Compound & Symmetry & System & Theory & Remark & Result & lab value \\
\hline
Mn2CdZnO4 & P4/mmm & - & LDA & not the ground state & net moment 1.2 μB per atom & - \\
Nb2CN & R-3m & - & PBE & - & density of states within about 0.2 eV of the Fermi level 0.314 states/eV per atom; mean Fermi velocity 7.391 10⁵ m/s & - \\
Mg4H2O5 & P-3m1 & +1.5% uniaxial deformation along [1-100], cell otherwise fixed & PET-OMAD-S+D3(BJ) (machine-learned potential) & - & energy relative to the unstrained cell 1.609 meV/atom; uniaxial stress, positive in tension 4.028 GPa & - \\
Sr5V2InO10 & I4/mmm & - & PBE+U & - & energy of formation -2.8 eV per atom & - \\
gamma titanium monoaluminide & - & - & PBEsol & - & volume 16 Å³ per atom & - \\
Li2CdPb & Fm-3m & - & r²SCAN & - & lowest optical phonon at the zone centre (negative if imaginary) 67.59 cm⁻¹ & - \\
TaSbO5 & P2/m & +2.4% (001) biaxial strain & PET-MAD-S 1.6 (machine-learned potential) & - & energy relative to the unstrained cell 20.80 meV/atom; mean in-plane stress, positive in tension 11.06 GPa & - \\
La3Ti2N3O4 & Immm & cell parameters taken from La3Sn2N3O4 & PBE & - & mean distance to the nearest neighbour 2.209 Å; mean distance from the Ti site to its 6 nearest neighbours 2.104 Å & - \\
MgCuO2 & Pm & - & PBE+U & - & largest spin moment on one atom 0.796 μB & - \\
Mn5NiSnGe & Amm2 & - & PBE & - & lattice constant a 4.208 Å; lattice constant b 5.332 Å; lattice constant c 9.215 Å; density 8.428 g/cm³; mean distance to the nearest neighbour 2.506 Å; shortest distance from Ni to its first shell of neighbours 2.519 Å & - \\
Eu4In2C & I41/amd & - & PBE+U & - & largest spin moment on one atom 6.760 μB & - \\
LiCdF3 & Pm-3m & - & PBE & doubtful & hole mass (harmonic mean over directions) 1.028 m_e & - \\
CaCr4Zn8 & I4/mmm & - & PBE & - & volume 16 Å³ per atom & - \\
InGaZnO4 & R3m & -1.5% uniaxial strain along [0001] & LDA & - & energy relative to the unstrained cell 1.550 meV/atom; uniaxial stress, positive in tension -2.868 GPa & - \\
Na2MoO4 & Fd-3m & - & r²SCAN & without LO-TO splitting & top optical phonon 910 cm⁻¹ & highest zone-centre phonon = 888 cm⁻¹ (cubic spinel, powder, 300 K, Raman spectroscopy) \\
In3GaP3As & Pmm2 & -2.4% (001) biaxial strain & PET-OMat-S+D3(BJ) (machine-learned potential) & - & volume 24 Å³ per atom & - \\
Hg2STe & P3m1 & ε_[0001] = +2%, uniaxial & PET-OMat-S (machine-learned potential) & without LO-TO splitting & top optical phonon 216 cm⁻¹ & - \\
PbSnO3 (lead metastannate) & P4mm & - & rev-vdW-DF2 & - & volume 14 Å³ per atom & PbSnO3 (Fd-3m): volume = 15.39 Å³/atom (diffraction) \\
Ge2SSe & Pm & +1% (001) biaxial strain & LDA & - & energy relative to the unstrained cell 1.382 meV/atom; mean in-plane stress, positive in tension 1.069 GPa & - \\
AuCrSe2 & P-3m1 & - & PET-OMat-S (machine-learned potential) & without LO-TO splitting & top optical phonon 187 cm⁻¹ & - \\
SiC (carborundum) & P63/mmc & - & PET-OMat-S (machine-learned potential) & - & energy relative to the P3m1 structure 786.2 meV/atom & - \\
CuPt-ordered GaAlAs2 & R3m & - & GW (G0W0 from PBE) & - & theoretical band gap 1.7 eV & - \\
alpha-cristobalite silicon(IV) oxide & P41212 & - & PBEsol & - & energy relative to the Pna21 structure 1.33 meV/atom & - \\
hcp gold & P63/mmc & - & PBE & - & bulk modulus 137 GPa & Au (Fm-3m): bulk modulus = 166 GPa (298 K) \\
Si2GeSn & P-4m2 & +1% biaxial strain in the (001) plane & revPBE & - & volume 26 Å³ per atom & - \\
LaAg2 & P6/mmm & - & r²SCAN & - & density 7.914 g/cm³; mean distance to the nearest neighbour 2.953 Å; lattice constant a 4.779 Å; lattice constant c 3.761 Å; mean distance from the Ag site to its 3 nearest neighbours 2.759 Å & - \\
Nb4VC5 & R-3m & - & PBE+SOC & - & density of states within about 0.2 eV of the Fermi level 0.425 states/eV per atom & - \\
Ta3Nb3Ge2 & R32 & ε_[0001] = +0.75%, uniaxial & PET-OMAD-S (machine-learned potential) & - & volume 17 Å³ per atom & - \\
InGaAs2 & Cm & Cm-type order, 39% pairs of dissimilar atoms & PBEsol & - & energy of formation -0.2 eV per atom & - \\
Al4PAs3 & Pmm2 & - & LDA & - & mean electron mass 0.36 electron masses & - \\
TaNbN2 & P-6m2 & - & vdW-DF-C09 & doubtful: it includes the strain energy of another functional's geometry & energy of formation -1.7 eV per atom & - \\
MnZn4S5 & P3m1 & +3% shear strain between [0001] and [1-100] & PBE & - & net moment 0.5 μB per atom & - \\